r2SCAN+rVV10 gives beryllium fluoride (BeF2) [P6/m, no. 175] an atomic volume of 15.2 Å³/atom. In experiments on BeF2 (P6222), the volume is 12.43 Å³/atom (diffraction). r2SCAN predicts that the Li-Ca-Cd compound LiCaCd2 [Fm-3m, no. 225] has an atomic volume of 23.9 Å³/atom. r2SCAN predicts that samarium osmium boride (SmOs3B2) [P6/mmm, no. 191] has an atomic volume of 13.5 Å³/atom. r2SCAN+rVV10 predicts that lead mercury oxide (Pb2HgO3) [C2/c, no. 15] has an atomic volume of 19.8 Å³/atom. r2SCAN+rVV10 predicts that mercury platinum telluride (HgPt2Te2) [R-3m, no. 166] has an atomic volume of 22.7 Å³/atom. r2SCAN+rVV10 gives sodium aluminum arsenide (Na3AlAs2) [Ibam, no. 72] an atomic volume of 23.6 Å³/atom. r2SCAN+rVV10 predicts that SnCrO2F [P4mm, no. 99] has an atomic volume of 12.3 Å³/atom. r2SCAN predicts that ZnMgNF [P4/mmm, no. 123] has an atomic volume of 10.8 Å³/atom. r2SCAN gives lithium platinum germanide (LiPtGe) [P6_3/mmc, no. 194] an atomic volume of 14.8 Å³/atom. r2SCAN gives LaAgH2 [Cmcm] an atomic volume of 14.9 Å³/atom. PBE predicts that the Co-Ir compound Co2Ir [Pnma, no. 62] has an atomic volume of 12.2 Å³/atom. r2SCAN+U gives Li2CrF4 [C2/m] an atomic volume of 11.2 Å³/atom. r2SCAN+rVV10 predicts that nickel zirconium selenide (NiZrSe2) [P2_1/m, no. 11] (spin polarisation off) has an atomic volume of 19.3 Å³/atom. r2SCAN predicts that the Re-Pt compound RePt [P4/mmm, no. 123] has an atomic volume of 14.8 Å³/atom. PBEsol gives Al2VO8P [P1, no. 1] an atomic volume of 15.1 Å³/atom. LDA gives VRbB2O6 [Cc, no. 9] an atomic volume of 12.2 Å³/atom.